Simulation summary

r²SCAN run on SnCuNi2 (space group F-43m), P = 4.5 GPa finished: lattice parameter a = 5.882 Å, density ρ = 9.778 g/cm3, mean distance to the closest neighbouring atom = 2.547 Å, shortest Ni nearest-neighbour distance = 2.547 Å, largest Ni–ligand distance in the first coordination shell = 2.547 Å, volumetric strain = -2.531 %
LDA run on trigonal Te (space group P3121), (0001) biaxial strain, ε = +2.4% (remark: without LO-TO splitting) finished: highest Γ-point phonon frequency = 129 cm⁻¹; vs observed: unstrained Te (P3221): highest zone-centre phonon = 141 cm⁻¹ (Raman at room temperature)
PET-OMat-S (machine-learned potential) run on AlGa2In3P6 (space group C2) finished: mean atomic volume = 23.5 Å3/atom
GGA-PBE run on rutile MgF2 (space group P42/mnm), (001) biaxial strain, ε = +2% (remark: without LO-TO splitting) finished: highest Γ-point phonon frequency = 469 cm⁻¹; vs observed: unstrained MgF2 (rutile, P42/mnm): highest zone-centre phonon = 511.2 cm⁻¹ (single crystal, 300 K, Raman spectroscopy)
PET-OMat-S (machine-learned potential) run on Zr2Sr2Se3Te3 (space group Amm2) finished: mean atomic volume = 32.1 Å3/atom
PET-OMat-S (machine-learned potential) run on Ni6CoPt (space group R-3m) (remark: without LO-TO splitting) finished: highest Γ-point phonon frequency = 248 cm⁻¹
LDA run on GaInScN3 (space group P3m1) finished: mean clamped-ion dielectric constant = 9.551, n_avg (long-wavelength limit, mean over directions) = 3.091
LDA run on hexagonal CdTe, wurtzite-type initial configuration finished: compression modulus = 46 GPa; vs observed: CdTe (phase not stated): bulk modulus = 44.5 GPa (4 K, adiabatic)
PET-OMAD-S (machine-learned potential) run on AlGa5In2P8 (space group P3m1) finished: compression modulus = 74 GPa
SevenNet-0 (machine-learned potential) run on SnCuAg2 (space group Pm) finished: compression modulus = 83 GPa
GGA-PBEsol run on Al2GaScO6 (space group Cm), fixed LuGaAl2O6 cell finished: theoretical lowest direct bandgap = 3.412 eV
SevenNet-l3i5 (machine-learned potential) run on ScGaAl2N4 (space group Cm), at 7.5 GPa finished: mean atomic volume = 11.4 Å3/atom
HSE06@PBE run on PbB2GeO6 (space group R-3) finished: theoretical energy band gap = 5.03 eV
GGA-PBE run on NiPdSi2 (space group P21/m), fixed PdNiGe2 cell finished: theoretical energy band gap = 0.00 eV
HSEsol run on PbHfBa2O6 (space group P4/mmm), fixed Ba2TiPbO6 cell finished: theoretical energy band gap = 1.68 eV
rev-vdW-DF2 run on ReMo2WS8 (space group Imm2), (010) biaxial strain, ε = +2.4% (remark: doubtful) finished: near-Fermi-level density of states (DOS, window half-width ≈ 0.4 eV) = 0.260 states/eV per atom
GGA-PBEsol run on PbSi2Ge3 (space group I-4m2), fixed SnSi2Ge3 cell finished: lowest zone-center optical phonon frequency (negative if imaginary) = 36.78 cm⁻¹
LDA run on ZrHf3S6Se2 (space group Pm) (remark: doubtful: the gap is so narrow that the bands may be inverted) finished: harmonic mean of the directional hole effective masses = 0.478 m_e
PET-OMAD-S (machine-learned potential) run on IrCu2Al6 (space group P2/m) (remark: without LO-TO splitting) finished: highest Γ-point phonon frequency = 394 cm⁻¹
PET-OMAD-S (machine-learned potential) run on Al (space group Fm-3m) finished: mean atomic volume = 16.2 Å3/atom; vs observed: volume = 16.60 Å³/atom (diffraction)
GGA-PBE run on FeCuC2O6 (space group R-3), (0001) biaxial strain, ε = -2.25% finished: out-of-plane strain ε⊥ for the (0001) orientation = 2.445 %
GGA-PBE run on TaGe (space group Fm-3m) finished: compression modulus = 151 GPa
LDA run on InSc6N7 (space group R-3m), (0001) biaxial strain, ε = +3% finished: theoretical energy band gap = 0.15 eV
GGA-PBEsol run on Pd2CoFe2 (space group I4mm), fixed Fe2CoNi2 cell finished: magnetic moment per atom = 1.52 μ_B/atom